Computed values

Q: What does vdW-DF-cx give for Cl3 Li4 Nb1 Se2 (R3m)?
A: The energy of formation is -1.63 eV per atom.

Q: What does r²SCAN+rVV10 give for FeTiS2I2 (Imm2)?
A: The energy of formation is -0.87 eV per atom.

Q: What does HSE06 hybrid DFT give for Ba1 Mg1 P2 Zn1 (P3m1)?
A: The energy of formation is -0.93 eV per atom.

Q: What does r2SCAN meta-GGA give for Os1 Ru1 V2 (Fm-3m)?
A: The energy of formation is -0.33 eV per atom.

Task: estimate the r²SCAN+U result for Pb2TiVO6 (P4mm).
Answer: energy of formation -2.30 eV per atom

Q: What does r²SCANh give for layered LiNbO2?
A: The energy of formation is -2.63 eV per atom.

Q: What does BEEF-vdW give for Ge1 Y2 Zn1 (I-4m2)?
A: The energy of formation is -0.65 eV per atom.

Q: What does r2SCAN meta-GGA give for GdB2 (P6/mmm)?
A: The energy of formation is -0.52 eV per atom.

Task: estimate the r2SCAN meta-GGA result for In1 Li1 O2 (P4_12_12).
Answer: energy of formation -1.85 eV per atom

Q: What does r2SCAN meta-GGA give for As1 Mn2 Na1 S1 (P3m1)?
A: The energy of formation is -0.83 eV per atom.

Q: What does r²SCAN+rVV10 give for Br1 Ca1 Cl1 F2 Sr1 (P4mm)?
A: The energy of formation is -3.48 eV per atom.

Q: What does r2SCAN meta-GGA give for Na4 Ni3 O8 Te1 (R-3m)?
A: The energy of formation is -1.47 eV per atom.

When LiBO2 (monoclinic, P21/c) is measured, the formation enthalpy is -1019.2 kJ/mol (298 K).
Q: What does HSE06 hybrid DFT give for LiBO2 (P21)?
A: The energy of formation is -2.47 eV per atom.

Task: estimate the r2SCAN meta-GGA result for La1 Ni5 Sb3 (Cmcm).
Answer: energy of formation -0.42 eV per atom

Task: estimate the r2SCAN meta-GGA result for O6 Pd1 Te1 Zn1 (P312).
Answer: energy of formation -0.99 eV per atom

Task: estimate the HSE06 hybrid DFT result for KYBe2F8 (I-4m2).
Answer: energy of formation -3.62 eV per atom

Task: estimate the r2SCAN meta-GGA result for Ca1 K4 Mo2 S6 (C2).
Answer: energy of formation -1.32 eV per atom

Task: estimate the HSE06 hybrid DFT result for Ca1 H1 O2 V1 (I4/mcm).
Answer: energy of formation -2.26 eV per atom

Task: estimate the r2SCAN meta-GGA result for Lu2RuC2 (Pnma).
Answer: energy of formation -0.48 eV per atom

Task: estimate the r2SCAN meta-GGA result for C1 Ca1 O6 S1 (C2/c).
Answer: energy of formation -1.98 eV per atom

Q: What does r2SCAN meta-GGA give for Hf1 Mo1 N1 V1 (P4/nmm)?
A: The energy of formation is -1.01 eV per atom.

Q: What does r²SCAN+U give for AlV2O5 (Fdd2)?
A: The energy of formation is -2.69 eV per atom.

In the lab, C1 Li2 O3 (C2/c) shows a formation enthalpy of -290.1 kcal/mol, or -2.097 eV/atom.
Q: What does r2SCAN meta-GGA give for C1 Li2 O3 (Cm)?
A: The energy of formation is -2.00 eV per atom.

Q: What does DFT (PBE) give for Bi1 Cd1 Ge1 Li5 (R3m)?
A: The energy of formation is -0.40 eV per atom.

Q: What does r2SCAN meta-GGA give for NaNi2P (P63/mmc)?
A: The energy of formation is -0.35 eV per atom.

Task: estimate the r2SCAN meta-GGA result for Pd1 S1 Se1 (P2_1/c).
Answer: energy of formation -0.33 eV per atom

Q: What does DFT (PBE) give for Mg1 Nd3 (Pm-3m)?
A: The energy of formation is -0.01 eV per atom.

Experimentally, Ga3 Hf5 (P63/mcm) has a formation enthalpy of -360 kJ/mol (give or take 0.022, by direct synthesis calorimetry).
Q: What does r2SCAN meta-GGA give for Ga3 Hf5 (P6_3/mcm) (NSP calculation)?
A: The energy of formation is -0.51 eV per atom.

Q: What does r2SCAN meta-GGA give for Co2 H13 Mn2 Rb2 (Imm2)?
A: The energy of formation is -0.07 eV per atom.

Q: What does r2SCAN meta-GGA give for Gd2 O5 Re1 (I4/m)?
A: The energy of formation is -3.01 eV per atom.

Q: What does r²SCAN+rVV10 give for ordered CdI0.5Cl0.5 (P3m1)?
A: The energy of formation is -0.71 eV per atom.

Task: estimate the r²SCAN+U result for La2 Li1 Mn1 O6 (R-3).
Answer: energy of formation -2.85 eV per atom